First-principles data

DFT-HSE06 run on orthorhombic PdAu4SnAs2 (palladium gold tin arsenide) [Immm] finished: average volume per atom = 19 Å^3/atom
DFT-HSE06 run on hexagonal Zr6SiSb2(10-10) surface [P-62m], film thickness 19.5 Å finished: density of electronic states g(E) within roughly 0.2 eV on either side of the Fermi level = 0.431 states/eV per atom
MACE-MPA-0 (machine-learned potential) run on K4ZnP2 [R-3m] finished: average volume per atom = 34 Å^3/atom [measured: volume 34.53 Å³/atom (diffraction)]
vdW-DF3-opt1 run on trigonal Ca2PbI6 (calcium lead iodide) [P-31m] finished: electron band mass = 0.92 m0
DFT-r2SCAN run on tetragonal MgLaRhGe2 (magnesium lanthanum rhodium germanide) [I-4m2], (100) surface plane, film thickness 8.3 Å finished: specific surface energy = 1.3 J/m²
DFT-PBEsol run on zircon-type ScVO4 [I41/amd], Ge_O, site fraction 1/24 finished: substitution energy E_sub = 7.1 eV
DFT-r2SCAN run on hexagonal Mn2IrN (manganese iridium nitride) [P-6m2], (11-20) surface plane, film thickness 9.2 Å (remark: doubtful: the cells may be in different spin or electronic states, so their differences needn't come from the stated change) finished: work function φ = 4.3 eV
HISS run on Fe2Pt5Ni3 [P4/mmm], (101) surface, 10.6 Å film finished: magnetic moment per atom = 1.2 μB/atom
SCAN+rVV10 run on tetragonal intermetallic BaSr2Zn [P4mm] (remark: doubtful: it includes the strain energy of another functional's geometry) finished: enthalpy of formation = -0.1 eV atom⁻¹
HISS run on orthorhombic Zr3Ti4As4 (zirconium titanium arsenide) [Immm], neutral Vac_Zr (11-fold site), 33-atom simulation cell finished: density of electronic states g(E) within roughly 0.4 eV on either side of the Fermi level = 0.451 states/eV per atom
DFT-r2SCAN run on tetragonal intermetallic Sr4ZnIn(110) surface [P4/mmm], film thickness 8.4 Å finished: average nearest-neighbour interatomic distance = 3.384 Å, film thickness t from the outermost nuclear positions = 5.836 Å, shortest interatomic distance = 3.243 Å
DFT-HSE06 run on monoclinic MgSn4Te5 (magnesium tin telluride) [C2/m] finished: calculated occupied-unoccupied gap = 0.132 eV
DFT-PBEsol run on cubic Ti6Al2C (titanium aluminum carbide) [Fm-3m], (111) surface plane, film thickness 9.4 Å finished: magnetic moment per atom = 0.2 μB/atom
DFT-HSE06 run on AgTl2CrCl6 [C2/m], (010) surface, 6.9 Å film finished: ionisation energy = 7.6 eV
DFT-HSE06 run on monoclinic Mg2RhNiSb2 (magnesium rhodium nickel antimonide) [C2/c], Bi_Sb, site fraction 1/8 finished: density of electronic states g(E) within roughly 0.4 eV on either side of the Fermi level = 0.372 states/eV per atom
r²SCAN+rVV10 run on rhombohedral MgZn6S7 (magnesium zinc sulfide) [R3m], neutral Vac_Zn (site 4 of 6), relative to the pure elements, supercell of 42 atoms (remark: doubtful: it includes the strain energy of another functional's geometry) finished: formation enthalpy = 4.7 eV